Computed values

We ran r2SCAN+rVV10 on SnRb₆I₈ (No. 148) and found that its volume is 46.2 Å³/atom. We ran r2SCAN meta-GGA on Sc₅Y₁₀TlK₁₄S₃₀ (No. 12) and found that its volume is 25.0 Å³/atom. We ran r2SCAN+rVV10 on K3AgAl4O8 (P21/c) and found that its volume is 13.6 Å³/atom. We ran r2SCAN+rVV10 on Sn₂PbS₅ (No. 62) and found that its volume is 24.7 Å³/atom. We ran r2SCAN+rVV10 on HfPbCl₆ (No. 84) and found that its volume is 28.0 Å³/atom. When Ta₅As₄ (No. 87) is calculated with r2SCAN+rVV10, the volume is 18.3 Å³/atom. As measured, Ta5As4 (I4/m) has a volume of 18.29 Å³/atom (diffraction). When CdNaSb (No. 61) is calculated with r2SCAN meta-GGA, the volume is 26.7 Å³/atom. When Cu3Pa7O19 (P63/m) is calculated with r2SCAN+U, the volume is 15.2 Å³/atom. We ran r2SCAN meta-GGA on CuNbW2Te6 (Cmc21) and found that its volume is 25.0 Å³/atom. When Sn₂HfS₄ (No. 62) is calculated with r2SCANh, the volume is 24.5 Å³/atom. We ran r2SCAN meta-GGA on Ir₃LaB₂ (No. 191) and found that its volume is 13.9 Å³/atom. Measurements on Ir3LaB2 (P6/mmm) find a volume of 13.82 Å³/atom (diffraction). We ran HSE06 hybrid DFT on AlZn₂LiS₄ (No. 82) and found that its volume is 19.8 Å³/atom. When Sc3SeS3 (Cc) is calculated with r2SCAN meta-GGA, the volume is 20.7 Å³/atom. We ran DFT-LDA on In₃PtRhRuZr₃ (No. 174) and found that its volume is 18.1 Å³/atom. We ran r2SCAN+rVV10 on ordered Hf₀.₅Zr₀.₅SeS₂ (No. 6) and found that its volume is 21.6 Å³/atom. When ScZrTe3 (R3m) is calculated with r2SCAN meta-GGA, the volume is 30.6 Å³/atom. When PtSb2Te5 (P-3m1) is calculated with r2SCAN+rVV10, the volume is 30.0 Å³/atom. We ran r2SCAN meta-GGA on MgCuSi (P63/mmc) and found that its volume is 15.4 Å³/atom. When CdMg₂S₃ (No. 36) is calculated with r2SCAN meta-GGA, the volume is 23.4 Å³/atom. We ran r2SCAN meta-GGA on metaboric acid (No. 4) and found that its volume is 6.9 Å³/atom. In experiments on HBO2 (P21/c), the volume is 8.87 Å³/atom (diffraction). When ordered PbI₁.₅Cl₀.₅ (No. 31) is calculated with rev-vdW-DF2, the volume is 35.9 Å³/atom. We ran r2SCAN meta-GGA on Hf2Nb5Tc (P4/mmm) and found that its volume is 18.3 Å³/atom. When VTiB₂ (No. 38) is calculated with GGA-PBEsol, the volume is 9.6 Å³/atom. When WCu₂O₄ (No. 2) is calculated with r2SCAN meta-GGA, the volume is 12.5 Å³/atom. Experiment gives WCu2O4 (P1) a volume of 12.58 Å³/atom (diffraction).